Simulation summary

Calculations on AlTi3C in Pm-3m with GGA-PBE yield a density of states within about 0.2 eV of the Fermi energy of 0.605 states/eV per atom, a direction-averaged Drude plasma frequency of 3.030 eV and a directionally averaged resistivity–mean free path product of 16.21 10⁻¹⁶ Ω m².

Calculations on barium iron tantalate in P4/mmm (+3% shear strain between [001] and [110]) with LDA yield a magnetic moment per atom of 0.32 μ_B/atom.

Calculations on RuBiO3 in R3c (-0.8% biaxial strain in the (0001) plane) with LDA yield a cell volume per atom of 11.5 Å^3/atom.

With PET-OMat-S (machine-learned potential), we obtain for PbInPtCd in F-43m a ΔE_f of 0.01 eV atom⁻¹.

With PET-OMAD-S (machine-learned potential), we obtain for GaIn3O6 in R3 (+2.4% biaxial strain in the (0001) plane, other dimensions held) a strain-induced change in total energy of 17.98 meV/atom and an average in-plane normal stress (+ tensile, − compressive) of 9.514 GPa.

With r²SCAN, we obtain for PbSi2N4 in Cc a directional harmonic mean hole mass ⟨1/m_h*⟩⁻¹ of 1.227 m_e.

With r²SCAN, we obtain for InVLu in Fmm2 a density of states within about 0.4 eV of the Fermi energy of 0.501 states/eV per atom and a highest spin moment of any atom of 2.601 Bohr magnetons.

Calculations on LaC3O6H3 in R3m with GGA-PBEsol yield a cell volume per atom of 10.5 Å^3/atom.

With r²SCAN, we obtain for TiWGe2 in Pmm2 a cell volume per atom of 15.7 Å^3/atom.

Calculations on SnMg4SiO8 in F-43m with LDA yield a calculated min. direct gap of 3.130 eV.

With rev-vdW-DF2, we obtain for tetrachlorotitanium in P2/c a cell volume per atom of 24.7 Å^3/atom. When TiCl4 (P21/c) is measured, the volume is 29.62 Å³/atom (150 K, diffraction).

With r²SCAN, we obtain for ZrW2N3 in P-3m1 (remark: doubtful: it includes the strain energy of another functional's geometry) a ΔE_f of -0.53 eV atom⁻¹.

Calculations on Al4CuIr in I422 with GGA-PBEsol (remark: doubtful: it includes the strain energy of another functional's geometry) yield a ΔE_f of -0.42 eV atom⁻¹.

Calculations on dilithium metasilicate in Cmc21 with GGA-PBE yield an electron effective mass m* of 0.57 m_e.

With GGA-PBE, we obtain for SnZn2GeO6 in R3 (-4.5% biaxial strain in the (0001) plane, other dimensions held) a calculated min. direct gap of 1.803 eV.

With GGA-PBE, we obtain for yttrium oxyorthogermanate in C2/c (+0.8% biaxial strain in the (001) plane) a strain-induced change in total energy of 1.019 meV/atom and an average in-plane normal stress (+ tensile, − compressive) of 1.550 GPa.

With PET-OMat-S (machine-learned potential), we obtain for Al3AsSb2 in P3m1 (-1.5% uniaxial strain along [11-20]) a strain-induced change in total energy of 1.674 meV/atom and a uniaxial tensile stress (negative in compression) of -1.266 GPa.

With r²SCAN, we obtain for Ti3HfSi4 in P21/m (-2.25% uniaxial strain along [100]) a cell volume per atom of 15.2 Å^3/atom.

Calculations on L10 PdPt in P4/mmm with PET-OMat-S (machine-learned potential) (remark: without LO-TO splitting) yield a highest Γ-point phonon frequency of 200 1/cm.

Calculations on MoWS4 in P-3m1 (on the lattice of WMoSe4) with rVV10 yield an avg. NN distance r_NN of 2.476 Å and an average S-site bond length (3 nearest neighbors) of 2.476 Å.

With r²SCAN, we obtain for O3-NaCrO2 in R-3m (on the lattice of NaMoO2) (remark: doubtful) a highest spin moment of any atom of 2.426 Bohr magnetons.

Calculations on Ti2CGe MAX phase in P63/mmc (+1% uniaxial strain along [0001]) with GGA-PBEsol yield a strain-induced change in total energy of 0.764 meV/atom and a uniaxial tensile stress (negative in compression) of 2.485 GPa.

With GGA-PBEsol, we obtain for HgZn3Se2Te2 in Pmm2 (+1% uniaxial strain along [100]) a directional harmonic mean hole mass ⟨1/m_h*⟩⁻¹ of 0.091 m_e, a strain-induced change in total energy of 0.445 meV/atom and a uniaxial tensile stress (negative in compression) of 0.591 GPa.

Calculations on PbMg4SiO8 in F-43m with GGA-PBEsol yield a cell volume per atom of 10.8 Å^3/atom.